Computed values

In3As2Sb [P3m1, no. 156] by MACE-MPA-0 (machine-learned potential) → Hill-averaged shear modulus GH 18.04 GPa, E_Hill 47.88 GPa, single-crystal elastic constant C11 76.41 GPa, single-crystal elastic constant C12 34.01 GPa, single-crystal elastic constant C13 28.75 GPa, single-crystal elastic constant C33 79.89 GPa
ordered In0.5Al0.5Sb [Amm2, no. 38], applied [100]–[010] shear of +3% by r2SCAN → calculated energy band gap 0.0 eV
hcp Ru by PBEsol → density of states within about 0.2 eV of the Fermi energy 0.795 states/eV per atom, directionally averaged bare plasma frequency 8.916 eV, basal-plane Drude plasma energy ħω_p 8.567 eV, bare c-axis plasma frequency ωp,c 9.576 eV, directionally averaged resistivity–mean free path product 4.566 10⁻¹⁶ Ω m², ρλ perpendicular to the c-axis 5.103 10⁻¹⁶ Ω m² [experimental value: Ru (P63/mmc): product of resistivity and mean free path 5.06 10⁻¹⁶ Ω m² (film, by Fuchs' model, Fuchs-Sondheimer fit of resistivity against thickness)]
ordered HfW0.5Mo1.5N3 [P3m1, no. 156], P = 2 GPa by TPSS → density of states within about 0.4 eV of the Fermi energy 0.354 states/eV per atom
CdSnO2 [P4/nmm, no. 129], P = 1 GPa by LDA → average volume per atom 15 A^3/atom
Cr2FeRuN [P4/mmm, no. 123], (110) in-plane biaxial strain of +2% by PET-OMat-S (machine-learned potential) → average volume per atom 11 A^3/atom
ordered Zr0.5Ti0.5O2 [I-4m2, no. 119], (001) in-plane biaxial strain of +2% by PBE → perpendicular strain ε⊥ along the (001) normal -2.447 %
Ag2CoGeO4 [P-3m1, no. 164] by PBE+D3(BJ) → lattice parameter along the a axis 2.855 Å, c-axis length 14.55 Å, theoretical density 6.648 g/cc, nearest-neighbor distance averaged over all atoms 2.013 Å, d_min(Co–first shell) 1.903 Å, d_max from Co to its first coordination shell 1.903 Å